First-principles data

1. Cs₂KRbMg₂Cd₂Sb₄ (Fmm2, no. 42), -1.2% axial strain in the [100] direction: DFT-HSE06 calculated band gap E_g 0.82 eV
2. MgAg2TeSe4 (Imma), Imma order with 46% unlike pairs: DFT-HSE06 calculated band gap E_g 0.00 eV
3. perovskite KNiF₃ (Pm-3m, no. 221), under biaxial strain of -1.5% in the (001) plane: DFT-PBEsol (remark: doubtful) harmonic mean of the directional hole effective masses 6.898 mₑ
4. InGa3P2As2 (Cm): DFT-r2SCAN enthalpy of formation -0.45 eV/atom
5. KCu₄S₃ (P4/mmm, no. 123), (001) plane strained biaxially by +2%, remaining dimensions unchanged: optB88-vdW calculated band gap E_g 0.00 eV [experiment: unstrained KCu4S3 (P4/mmm): band gap = 0 eV (metallic, no gap)]
6. Pt₃S₃TeSe₂ (Cm, no. 8), (001) plane strained biaxially by +1.6%, remaining dimensions unchanged: WC density of electronic states g(E) within roughly 0.2 eV on either side of the Fermi level 0.159 states/eV per atom
7. MnHg₃Se₄ (P-43m, no. 215), FM: DFT-HSE06 magnetic moment 0.62 μB per atom
8. TiFeSi₂ (Fm-3m, no. 225), in the unit cell of MnFeSi₂: OFR2 magnetic moment 0.55 μB per atom
9. VIrGe (P-42m, no. 111), in the unit cell of TaIrGe: DFT-PBEsol bulk modulus B_0 116 GPa
10. WNb (Cmmm, no. 65): vdW-DF-cx volume per atom 16.6 A^3/atom
11. Pt₂HgSn₄ (R-3m, no. 166): DFT-PBEsol volume per atom 22.9 A^3/atom
12. Fe9Al2In (P-3m1): HISS calculated band gap E_g 0.00 eV